Simulation summary

cubic Li3Sb by PBEsol -> volume 17.1 Å³ per atom; vs expt.: volume 17.64 Å³/atom (diffraction)
Pt2Ga3 in P-3m1, under biaxial strain of +0.75% in the (0001) plane by r2SCAN -> volume 16.5 Å³ per atom; vs expt.: unstrained Pt2Ga3 (P-3m1): volume 15.95 Å³/atom (diffraction)
AgSb in P3m1 by PBEsol -> volume 21.8 Å³ per atom
2H-ZnS, under biaxial strain of +3% in the (0001) plane by Stillinger-Weber (force field) -> volume 20.3 Å³ per atom; vs expt.: unstrained ZnS (P63mc): volume 19.81 Å³/atom (diffraction)
zinc-blende AlAs in F-43m, +1% biaxial strain in the (111) plane by MS2 -> volume 23.3 Å³ per atom; vs expt.: unstrained AlAs (F-43m): volume 22.67 Å³/atom (diffraction)
TiS2 in I41/amd by MACE-MPA-0 (machine-learned potential) -> volume 20.0 Å³ per atom; vs expt.: TiS2 (C2/m): volume 39.12 Å³/atom (diffraction)
VNbCS in R3m by PBE -> volume 12.8 Å³ per atom
rock-salt TaC, at 4 GPa by PBE -> volume 11.1 Å³ per atom; vs expt.: TaC (Fm-3m) at ambient pressure: volume 11.04 Å³/atom (diffraction)
zinc-blende InP in F-43m, -0.75% biaxial strain in the (001) plane by PBEsol -> volume 25.2 Å³ per atom; vs expt.: unstrained InP (F-43m): volume 25.41 Å³/atom (diffraction)
Al2PSb in P-4m2, +1% uniaxial strain along [100] by PBEsol -> volume 24.6 Å³ per atom
AgCNi3 in Pm-3m by revPBE -> volume 11.6 Å³ per atom
HfTi2CN2 in P-3m1 by PW91 -> volume 10.6 Å³ per atom
BN in F-43m, +2.4% uniaxial strain along [001] by PBE -> volume 6.0 Å³ per atom; vs expt.: unstrained BN (F-43m): volume 5.91 Å³/atom (diffraction)
L1₁-ordered PtCu, under biaxial strain of +1% in the (0001) plane by MEAM (force field) -> volume 13.9 Å³ per atom
zinc-blende CdTe in F-43m by PBEsol -> volume 34.4 Å³ per atom; vs expt.: volume 34.01 Å³/atom (diffraction)
ordered Cd0.5Hg0.5Se in P-4m2 by MS2 -> volume 29.0 Å³ per atom